Computed values

formula & symmetry & case & measured & theory & result \\
\hline
zinc blende CdSe & - & - & CdSe (P63mc): Poisson's ratio = 0.37, longitudinal speed of sound = 3.86 km/s (300 K), transverse speed of sound = 1.54 km/s (single crystal, 300 K, piezoelectrically active shear mode), Debye temperature = 181.7 K (at 0 K) & DFT-PBE & elastic constant C44 21.62 GPa; isotropic Poisson ratio (VRH) 0.350; polycrystalline longitudinal sound velocity 3.494 km/s; transverse sound velocity vt of the polycrystalline aggregate 1.678 km/s; Debye temperature derived from elastic moduli 181.1 K \\
2H-SiC & P63mc & +3% (0001) biaxial strain & - & DFT-PBE & strain energy 31.24 meV/atom; average in-plane stress (tensile positive) 15.46 GPa \\
B2 MgLa & - & uniaxial [001] strain of +1% & - & DFT-r2SCAN & electrical resistivity at 300 K 61.1 uOhm cm \\
ScInN2 & P-4m2 & - & - & PET-MAD-S 1.6 (machine-learned potential) & lowest zone-centre optic mode frequency (negative when imaginary) 166.6 1/cm \\
1T-SnS2 & - & - & - & PBE+D3(BJ) & atomic volume 22.4 Å^3/atom \\
rock-salt RbBr & Fm-3m & - & band gap = 7.4 eV (rocksalt) & HSE06@PBE & computed energy band gap 5.47 eV \\
galena (PbS) & Fm-3m & Pmmn before relaxation & volume = 25.91 Å³/atom (150 K, diffraction) & DFT-PBEsol & atomic volume 25.7 Å^3/atom \\
rock-salt NaF & Fm-3m & -3% uniaxial strain along [110], other dimensions held & - & DFT-PBE & direction-averaged hole mass mh (harmonic mean) 2.406 m0; strain energy 2.921 meV/atom; applied uniaxial stress (σ > 0 for tension) -2.723 GPa \\
BeSO4 & I-4 & +1.2% (001) biaxial strain & - & DFT (LDA) & conduction-band effective mass 0.61 m0 \\
ZnSiN2 & R3m & +0.75% biaxial strain in the (0001) plane & - & PBE+D3(BJ) & bulk modulus B 171 GPa \\
antiperovskite Ca3NBi & Pm-3m & - & - & DFT-PBE & enthalpy of formation -1.01 eV per atom \\
hexagonal close-packed Re & - & under 4 GPa & - & LAK & near-Fermi-level density of states (DOS, window half-width ≈ 0.2 eV) 0.756 states/eV per atom; Fermi-surface average of vF 5.733 10⁵ m/s \\